Computed values

With r2SCAN meta-GGA, we obtain for RuZrSb [F4̄3m] a room-temperature resistivity of 63.0 micro-ohm cm.
With PBEsol+SOC, we obtain for In₃Pt₂PdY₃ [P6̄2m] a room-temperature resistivity of 40.0 micro-ohm cm.
With PBEsol+SOC, we obtain for ThPtGa [P-62m] a room-temperature resistivity of 40.0 micro-ohm cm.
With r2SCAN meta-GGA, we obtain for NbPSe [Immm] a room-temperature resistivity of 55.0 micro-ohm cm.
With r2SCAN meta-GGA, we obtain for TmCoSi2 [Cmcm] a room-temperature resistivity of 21.0 micro-ohm cm.
With r2SCAN meta-GGA, we obtain for AgTi₂ [I4/mmm] a room-temperature resistivity of 22.0 micro-ohm cm.
Calculations on Ga₃PtCa₄ [Pmm2] with r2SCAN meta-GGA yield a room-temperature resistivity of 45.0 micro-ohm cm.
With r2SCAN meta-GGA, we obtain for Rh₄Mg₃Si [I4/mmm] a room-temperature resistivity of 4.7 micro-ohm cm.
With r2SCAN meta-GGA, we obtain for Sr3Mg3In8 [Immm] a room-temperature resistivity of 34.0 micro-ohm cm.
Calculations on Cr3Si-type AlMo₃ with r2SCAN meta-GGA yield a room-temperature resistivity of 21.0 micro-ohm cm. As measured, it has a resistivity of 45.9 μΩ cm (293 K).
With PBEsol+SOC, we obtain for GaAuV₄C₂ [P6̄m2] a room-temperature resistivity of 20.0 micro-ohm cm.
With r2SCAN meta-GGA, we obtain for niobium gallium carbide [R3m] a room-temperature resistivity of 20.0 micro-ohm cm.
With r2SCAN meta-GGA, we obtain for PdMgY [P6̄2m] a room-temperature resistivity of 57.0 micro-ohm cm.
Calculations on YGa2 [P6/mmm] with r2SCAN meta-GGA yield a room-temperature resistivity of 28.0 micro-ohm cm. In the lab, YGa2 (P6/mmm) shows a resistivity of 48 μΩ cm (film, 295 K, four-probe).
Calculations on Ga₇MgLa₂ [P4̄m2] with r2SCAN meta-GGA yield a room-temperature resistivity of 47.0 micro-ohm cm.
With r2SCAN meta-GGA, we obtain for ZnCuPdMg₃Y₃ [P6̄] a room-temperature resistivity of 40.0 micro-ohm cm.